DFT results

Crystal; Space group; Case; Theory; Remark; Result; experiment
Al1 In1 Pt4 Y2; -; (10-10)-oriented film, thickness of about 8 Å, with substitution of the outermost Pt by Co; r2SCAN; -; net magnetic moment μ 0.40 μB/atom; -
C1 N7 Nb3 Ti5; Cm, monoclinic; Bi incorporated on the Ti sublattice (site 3 of 4), 1 out of 10; optB88-vdW; -; density of states within about 0.4 eV of the Fermi energy 0.394 states/eV per atom; -
Rh3 Ti1; P6₃/mmc, hexagonal; -; rev-vdW-DF2; -; density of states within about 0.2 eV of the Fermi energy 0.855 states/eV per atom; -
Bi3 Lu1 O6; R-3, rhombohedral; Cd incorporated on the Lu sublattice (site 1 of 2), 1 out of 4; r2SCAN; -; "total spin magnetic moment of the cell 1 μ_B; largest on-site spin moment 0.050 μ_B"; -
Fe2 Pt3 (100) surface; Fdd2, orthorhombic; 9.2 Å thick layer; mBEEF; -; net magnetic moment μ 1.54 μB/atom; -
trigonal Te (0001) surface; -; 11.9 Å thick layer; PBEsol; -; E_vac − E_VBM 5.22 eV; Te (P3121): ionisation energy 4.9 eV (photoemission threshold)
stibnite (Sb₂S₃); -; Ge incorporated on the S sublattice (2-fold site), 1 out of 24; r2SCAN+rVV10; -; substitution energy E_sub 1.77 eV; -
C3 Hf2 Ta2 (001) surface; C2/m, monoclinic; 15.9 Å thick layer; r2SCAN; -; vacuum work function 3.88 eV; -
MnAl5; P21/m; neutral Al vacancy (site 4 of 4), 36-atom cell, Al-rich; r2SCAN; doubtful: the cells may be in different spin or electronic states, so their differences needn't come from the stated change; E_form 0.07 eV; -
IrPd; Fddd; -; mBEEF; -; density of states within about 0.4 eV of the Fermi energy 1.054 states/eV per atom; -
Cd1 K1 O2 Rb1; I4mm, tetragonal; -; MACE-MPA-0 (machine-learned potential); -; enthalpy of formation -1.17 eV atom⁻¹; -
Fr2 Pd1 Se2; Immm, orthorhombic; P incorporated on the Se sublattice, 1 out of 14; PBEsol; -; "total spin magnetic moment of the cell 1 μ_B; largest on-site spin moment 0.283 μ_B"; -
hexagonal LaBr₃ (0001) surface; P6₃/m, hexagonal; 20.0 Å thick layer; HSE06; -; computed band gap 4.64 eV; bulk LaBr3 (P63/m): band gap 5.9 eV
In1 N1 Zr2 (11-20) surface; R-3m, rhombohedral; 4.9 Å thick layer; HSE12s; -; density of states within about 0.2 eV of the Fermi energy 0.418 states/eV per atom; -
As7 Ga1 In7 Sb1; Cm, monoclinic; Cd incorporated on the In sublattice (site 1 of 5), 1 out of 14; HSE06; -; computed highest occupied to lowest unoccupied eigenvalue gap 0.000 eV; -
Hf2 S4 Se2 Zr1; Cm, monoclinic; isolated sheet, 2L; LDA; -; E_vac − E_CBM 5.49 eV; -